Within HSE12s, SrIrRhB2 [I-4m2, no. 119] is found to have a calculated band gap of 0.0 eV.
Ga2Al2PAs3 [Fmm2, no. 42] (-0.75% biaxial strain in the (001) plane) was studied in B1WC, where its calculated band gap equals 2.0 eV.
Within DFT-PBEsol, GaInSSe [R3m] is found to have a calculated band gap of 0.0 eV.
Hf3NbCN3 [P3m1, no. 156] (on the lattice of Hf3ZrCN3) was studied in AM05, where its calculated band gap equals 0.0 eV.
Within DD-r2SCANH, FrBe2BO3F2 [R32] (+2% biaxial strain in the (0001) plane) is found to have a calculated band gap of 10.0 eV.
Ca2IrRhN2 [Pmmm, no. 47] (on the lattice of Sr2IrRhN2) was studied in DFT-r2SCAN, where its calculated band gap equals 0.0 eV.
GaB2P3 [P3m1, no. 156] (-1.6% biaxial strain in the (0001) plane) was studied in WC, where its calculated band gap equals 0.0 eV.
HfTiP [P-62m, no. 189] was studied in DFT-HSE06, where its calculated band gap equals 0.0 eV.
AuPS2 [Pm, no. 6] was studied in DD-r2SCANH, where its calculated band gap equals 1.7 eV.
Within DFT-HSE06, ScPtPd2 [P4/mmm, no. 123] (at 10 GPa) is found to have a calculated band gap of 0.0 eV.
HfO2 [P42/nmc] was studied in M06-SX, where its calculated band gap equals 6.8 eV. In the lab, HfO2 (amorphous) shows a band gap of 5.7 eV (electron energy loss spectroscopy).
Within HSE06+D3(BJ), MgBi2F12 [P-1, no. 2] is found to have a calculated band gap of 4.9 eV.
Within DFT-r2SCAN, Li3PSSe3 [Cm, no. 8] is found to have a calculated band gap of 2.5 eV.
Within optB86b-vdW, MoPt2 [I4/mmm] (on the lattice of TaPt2) is found to have a calculated band gap of 0.0 eV.
Mg2Hg2TeSe3 [Fmm2, no. 42] was studied in B3LYP+SOC, where its calculated band gap equals 1.4 eV.
tetragonal SrSnO3 [I4/mcm] was studied in DFT-HSE06, where its calculated band gap equals 3.5 eV. Measurements on SrSnO3 (Pnma) find a band gap of 3.9 eV (powder, 295 K, UV-Vis-NIR reflectance).
CaYAgSSe2 [Cmcm] was studied in DFT-PBEsol, where its calculated band gap equals 1.3 eV.
Ba2MgCdZn2Se6 [C2/m] (-0.8% biaxial strain in the (010) plane) was studied in optB88-vdW, where its calculated band gap equals 1.8 eV.
Within DFT-r2SCAN, La3ScS4 [Pm-3m] is found to have a calculated band gap of 0.0 eV.
CdSiP2 [I-42d] (-1.5% biaxial strain in the (001) plane, other dimensions held) was studied in DFT (LDA), where its calculated band gap equals 1.3 eV. In experiments on unstrained CdSiP2 (I-42d), the band gap is 2.2 eV.
Within DFT-PBEsol, CaMgTe2 [P4/mmm, no. 123] (remark: doubtful: the gap is so narrow that the bands may be crossed or inverted) is found to have a calculated band gap of 0.1 eV.
CaZnPN [P4/nmm, no. 129] was studied in DFT-HSE06, where its calculated band gap equals 0.0 eV.
Within DD-RSH-CAM, Li2Al2SeS3 [C2, no. 5] is found to have a calculated band gap of 5.2 eV.
Within WC, V3Mo2Pd [P4/mmm, no. 123] is found to have a calculated band gap of 0.0 eV.